First-principles data

LDA predicts that MoTiCN (P4/mmm, no. 123) has an average volume per atom of 9.6 Å³/atom.
PBEsol predicts that HgSe (mercuric selenide) (P3221, no. 154) (uniaxial [1-100] strain of +2.4%) has an average volume per atom of 25.7 Å³/atom. When unstrained HgSe (F-43m) is measured, the volume is 28.15 Å³/atom (diffraction).
MACE-MPA-0+D3(BJ) (machine-learned potential) predicts that GdCsO2 (P63/mmc, no. 194) has an average volume per atom of 18.9 Å³/atom.
CHGNet 0.3.0 (machine-learned potential) gives Hg2ZnSSe2 (P3m1, no. 156) (at a pressure of 6 GPa) an average volume per atom of 20.2 Å³/atom.
BLYP predicts that SnAg4La5 (P4/mmm, no. 123) has an average volume per atom of 29.9 Å³/atom.
PET-MAD-S 1.6 (machine-learned potential) gives Ga3InB3As7 (R3m, no. 160) an average volume per atom of 19.4 Å³/atom.
r2SCAN+D3(BJ) predicts that S (sulphur) (Pnnm, no. 58) (at a pressure of 4.5 GPa) has an average volume per atom of 20.8 Å³/atom. Experimentally, S (Pnnm) at ambient pressure has a volume of 26.05 Å³/atom (diffraction).
r2SCAN gives ZnZr6Sb2 (P-62m, no. 189) (at a pressure of 2 GPa) an average volume per atom of 21.6 Å³/atom.
PBEsol predicts that rock salt indium(III) phosphide (Fm-3m, no. 225) (under biaxial strain of -1% in the (001) plane) has an average volume per atom of 20.0 Å³/atom. Measurements on unstrained InP (F-43m) find a volume of 25.41 Å³/atom (diffraction).
PBEsol predicts that Cd3MgSeTe3 (P3m1, no. 156) (under biaxial strain of -2.4% in the (0001) plane) has an average volume per atom of 31.6 Å³/atom.
r2SCAN gives CaTiBr6 (R-3) an average volume per atom of 30.2 Å³/atom.
PET-OMat-S (machine-learned potential) gives Ga2SrAs2 (P63/mmc, no. 194) an average volume per atom of 25.2 Å³/atom.
r2SCAN+rVV10 predicts that NiAs-type SnIr (at a pressure of 6 GPa) has an average volume per atom of 18.6 Å³/atom. When SnIr (P63/mmc) at ambient pressure is measured, the volume is 19.05 Å³/atom (diffraction).
r2SCAN gives Ni3HoB2 (P6/mmm, no. 191) (remark: not the ground state) an average volume per atom of 11.0 Å³/atom.
WC gives AlScLu2O6 (C2/m, no. 12) an average volume per atom of 11.0 Å³/atom.
r2SCAN predicts that KYNb2O6 (I-42m) has an average volume per atom of 12.6 Å³/atom.
r2SCAN gives Nb6Si2BC (C2/m, no. 12) an average volume per atom of 14.6 Å³/atom.
PET-OMAD-S+D3(BJ) (machine-learned potential) gives TaLa3S7 (Cmcm, no. 63) (under biaxial strain of +2% in the (001) plane) an average volume per atom of 22.8 Å³/atom.
PBEsol predicts that Hg6Mg2Sr (Immm, no. 71) (under biaxial strain of +2.4% in the (001) plane) has an average volume per atom of 24.4 Å³/atom.
r2SCAN predicts that BiAu3O6 (Cmmm, no. 65) has an average volume per atom of 13.9 Å³/atom.
HSE06 predicts that GeSiC (I41md, no. 109) has an average volume per atom of 14.0 Å³/atom.
r2SCAN gives chalcopyrite copper indium sulfide (I-42d, no. 122) (at a pressure of 3 GPa) an average volume per atom of 20.4 Å³/atom. In the lab, CuInS2 (I-42d) at ambient pressure shows a volume of 21.04 Å³/atom (diffraction).
r2SCAN predicts that Hf4TiW (Amm2) has an average volume per atom of 20.4 Å³/atom.
PET-OMat-S (machine-learned potential) predicts that Pt3Pd2Cu (P-3m1) (at 6 GPa) has an average volume per atom of 14.5 Å³/atom.